Simulation summary

Within hybrid DFT (HSE06), LaAsSe (space group Pnma) is found to have a calculated least direct gap of 0.97 eV.
Within hybrid DFT (HSE06), Cs2LiTaO4 (space group Cmc21) is found to have a calculated least direct gap of 5.69 eV.
Within hybrid DFT (HSE06), CsAgTe (space group C2/m) is found to have a calculated least direct gap of 1.65 eV and a calculated band gap with spin-orbit coupling of 1.53 eV.
When Hg2GeSe4 (I-4) is measured, the optical gap is 1.17 eV (at an unstated temperature, by diffuse reflectance). Hg$_2$GeSe$_4$ (space group Fddd) was studied in r²SCAN+rVV10, where its calculated least direct gap equals 0.27 eV.
K$_2$Pr$_3$CuIn$_2$SeS$_6$ (space group P3m1) was studied in r²SCAN+rVV10 (remark: 4f levels left out), where its calculated least direct gap equals 1.11 eV.
BaNd$_2$MnSeS$_4$ (space group Pnma) was studied in hybrid DFT (HSE06) (remark: 4f levels left out), where its calculated least direct gap equals 2.01 eV.
Within hybrid DFT (HSE06), Ra3Sn2O5S2 (space group I4/mmm) is found to have a calculated least direct gap of 1.32 eV.
Within HSE06+D3, KInBr2 (space group Cmcm) is found to have a calculated least direct gap of 2.07 eV, a calculated band gap with spin-orbit coupling of 1.91 eV, a density of 3.99 g/cm³ and an energy above competing phases of 31 meV/atom.